DFT (r2SCAN) gives SrSi (space group P212121) an average volume per atom of 28 A^3/atom. As measured, SrSi (Cmcm) has a volume of 27.64 Å³/atom (diffraction).
DFT (r2SCAN) gives ScHfOs2 (space group Fm-3m) an average volume per atom of 17 A^3/atom.
r²SCAN+rVV10 gives Rb2CdZnH2Te2 (space group Pna21) an average volume per atom of 28 A^3/atom.
r²SCAN+rVV10 gives LiPt2 (space group P-3m1) an average volume per atom of 14 A^3/atom. In experiments on LiPt2 (Fd-3m), the volume is 18.29 Å³/atom (diffraction).
hybrid DFT (HSE06) gives CuInSSe (space group I212121) an average volume per atom of 23 A^3/atom.
r²SCAN+rVV10 gives Al4As11In8Sb (space group Pm) an average volume per atom of 27 A^3/atom.
DFT (r2SCAN) gives Hf2N10NaSc7 (space group R3m) (NSP calculation) an average volume per atom of 12 A^3/atom.
r²SCAN+rVV10 predicts that GdLi2N3Si (space group C2/m) has an average volume per atom of 12 A^3/atom.
r²SCAN+rVV10 gives CsF6In2K (space group P21/m) an average volume per atom of 19 A^3/atom.
r²SCAN+D4 gives Hf2Se6Zr (space group P-3m1) an average volume per atom of 27 A^3/atom.
DFT (r2SCAN) gives Pr2SnS5 (space group Pbam) an average volume per atom of 22 A^3/atom. As measured, it has a volume of 21.63 Å³/atom (293 K, diffraction).
DFT (r2SCAN) gives C3O8Sc10 (space group R-3m) an average volume per atom of 12 A^3/atom.
DFT (r2SCAN) predicts that Al3Nb2Ti (space group P4/mmm) has an average volume per atom of 16 A^3/atom.
DFT (r2SCAN) predicts that CuN2P (space group I-42d) has an average volume per atom of 10 A^3/atom.
DFT (r2SCAN) predicts that CGe2RhTa3 (space group F-43m) has an average volume per atom of 15 A^3/atom.
r²SCAN+rVV10 gives BaY2Te4 (space group I-42d) an average volume per atom of 36 A^3/atom. In the lab, BaY2Te4 (Pnma) shows a volume of 34.95 Å³/atom (diffraction).
HSE06+D3 gives InSbSe3 (space group Pnma) an average volume per atom of 26 A^3/atom.
DFT (r2SCAN) predicts that WSeS (space group Pnma) has an average volume per atom of 21 A^3/atom.
DFT (r2SCAN) predicts that lead-tin yellow type I (Pb2SnO4) (space group P42/mbc) has an average volume per atom of 18 A^3/atom.
DFT (PBEsol) gives lithium orthovanadate (space group I-42m) an average volume per atom of 10 A^3/atom. As measured, Li3VO4 (Pmn21) has a volume of 10.65 Å³/atom (diffraction).
r²SCAN+U gives AlBr6InNi (space group P-1) an average volume per atom of 33 A^3/atom.
DFT (r2SCAN) predicts that Be2SiV3 (space group Cmcm) has an average volume per atom of 11 A^3/atom.
DFT (PBEsol) predicts that Ag2AlCd2O12V3 (space group Cc) has an average volume per atom of 12 A^3/atom.
DFT (r2SCAN) predicts that Hf5N9Y6 (space group R3m) has an average volume per atom of 15 A^3/atom.
r²SCAN+U predicts that nickel nitrate (space group Pa-3) has an average volume per atom of 11 A^3/atom. In the lab, it shows a volume of 10.85 Å³/atom (diffraction).
r²SCAN+rVV10 predicts that 2H-aluminum phosphide has an average volume per atom of 20 A^3/atom.
DFT (r2SCAN) predicts that InK2NbO5 (space group Ima2) has an average volume per atom of 16 A^3/atom.
hybrid DFT (HSE06) predicts that AgAlS4Si (space group I-4) has an average volume per atom of 22 A^3/atom.
DFT (r2SCAN) predicts that Cu2NaScSe6SrZr (space group P21) has an average volume per atom of 22 A^3/atom.
rev-vdW-DF2 predicts that AlAsS3 (space group Cmc21) has an average volume per atom of 22 A^3/atom.
DFT (r2SCAN) predicts that BaAgPO4 (space group Pnma) has an average volume per atom of 15 A^3/atom.
DFT (r2SCAN) predicts that Au5Cu17Tl2 (space group I4/mmm) has an average volume per atom of 14 A^3/atom.